Simulation summary

With DFT (PBE), we obtain for the (100) surface of ScAu2 [I4/mmm] (5.3 Å film) a theoretical band-gap energy of 0.00 eV. With hybrid DFT (HSE06), we obtain for ordered Cd0.5Zn0.5Se [P-4m2] a theoretical band-gap energy of 1.73 eV. When Cd0.5Zn0.5Se (alloy, F-43m) is measured, the band gap is 2.1 eV (experimental value quoted from Adachi's 2009 compilation). With r²SCAN+D3(BJ), we obtain for Sc2AlInN4 [Cm] a theoretical band-gap energy of 1.71 eV. With DFT (PBE), we obtain for SnSi2Ge3(010) [Imm2] (H-terminated 18.2 Å slab) a theoretical band-gap energy of 0.50 eV. Calculations on wurtzite silicon carbide(10-10) (H-terminated 8.0 Å slab) with PBE0@PBE yield a theoretical band-gap energy of 4.61 eV. Experimentally, bulk SiC (2H, P63mc) has a band gap of 3.2 eV. With DFT (PBE), we obtain for the (100) surface of B-type Sc2O3 [C2/m] (17.2 Å film) a theoretical band-gap energy of 3.52 eV. When bulk Sc2O3 (Ia-3) is measured, the band gap is 6.0 eV (approximate). With HSE06@PBE, we obtain for t-zirconium dioxide(100) (7.2 Å thick layer) a theoretical band-gap energy of 5.37 eV. In the lab, bulk ZrO2 (tetragonal, P42/nmc) shows a band gap of 5.8 eV. With DFT (PBEsol), we obtain for Ga3P2As(110) [Cmc21] (7.6 Å thick layer) a theoretical band-gap energy of 1.59 eV.